Simulation summary

[GW (G0W0 from PBE)] ZnBeS₂ (P3m1): theoretical band gap = 4.40 eV
[PBE] ordered YTa₀.₅Nb₀.₅O₄ (C2), +2.4% uniaxial deformation along [100], cell otherwise fixed: theoretical band gap = 3.65 eV
[HSE06@PBE] Ga2B2N3As (Pmm2): theoretical band gap = 2.12 eV
[PBE0@PBE] Al2SeS (P-6m2), at 1 GPa: theoretical band gap = 2.51 eV
[r2SCAN] VMo₃S₇Se (Cm), under an applied pressure of 6 GPa: theoretical band gap = 0.00 eV
[r2SCAN+D4] CdSe₅ (Pmn2₁): theoretical band gap = 0.57 eV
[HSE06] rutile TiO2 (P42/mnm): theoretical band gap = 3.39 eV [expt.: band gap 3.0 eV (rutile, direct)]
[HSE06@PBE] Al₆ZnSiN₈ (Pm), (010) plane strained biaxially by +1.5%: theoretical band gap = 4.70 eV
[PBEsol] TaAlSe₂Te₂, 2D sheet, uniaxial Δa/a_0 = -1.5%, with a the shortest lattice vector: theoretical band gap = 0.00 eV
[PBEsol] PbGa₂CdO₆ (R3̄), under an applied pressure of 3 GPa: theoretical band gap = 1.07 eV
[PBEsol] Nb4W3Mo (Pm): theoretical band gap = 0.00 eV
[PBE+D3(BJ)] ordered In₀.₇₅Ga₀.₂₅Se₀.₅S₀.₅ (P3m1), (0001) plane strained biaxially by +1.5%: theoretical band gap = 0.34 eV
[HSE06] titanium orthosilicate (Cmmm), (001) plane strained biaxially by -0.5%: theoretical band gap = 2.67 eV
[HSE06] AlBN₂ (P3m1): theoretical band gap = 3.19 eV
[r2SCAN] ordered CdS₀.₆Se₀.₄ (R3m): theoretical band gap = 1.23 eV
[HSE06] ordered Ba₀.₅Ca₀.₅H₂ (Pmn2₁): theoretical band gap = 3.23 eV
[HSE06@PBE] ordered ZnSe₀.₅S₀.₅ (P3m1), 25% unlike-species pairs, P3m1 ordering: theoretical band gap = 2.56 eV
[PBEsol+D3] MgZnO2 (P3m1): theoretical band gap = 1.71 eV [expt.: Mg0.5Zn0.5O (alloy): band gap 4.5 eV (film, metastable solid solution)]
[PBEsol] Fe₅B₂P (I4/mcm), (001) plane strained biaxially by +1.5%: theoretical band gap = 0.00 eV
[PBE] M'-yttrium tantalate, (001) plane strained biaxially by -2.4%: theoretical band gap = 4.01 eV [expt.: YTaO4 (P2/c): optical gap 5.1 eV (at an unstated temperature, from absorption and luminescence, on a powder)]
[GW (G0W0 from PBE)] Be₂RbBO₃F₂ (R32): theoretical band gap = 8.83 eV [expt.: optical gap 7.75 eV (UV absorption edge)]
[PBE+D3(BJ)] Pt₂NbTe₆ (C2/m): theoretical band gap = 0.00 eV
[rev-vdW-DF2] Si₅C₃ (Pm): theoretical band gap = 0.00 eV
[LAK] ordered RbGeBr₁.₅I₁.₅ (Cm), in the unit cell of Cs₂Ge₂Br₃I₃: theoretical band gap = 0.52 eV